crystal & space group & theory & average volume per atom [Å3/atom] & experimental value \\
\hline
δ-WN & P-6m2 & mBEEF & 10 & volume = 10.23 Å³/atom (diffraction) \\
calcium copper oxide (Ca$_3$Cu$_2$O$_5$) & #71 & r²SCAN+D4 & 12 & - \\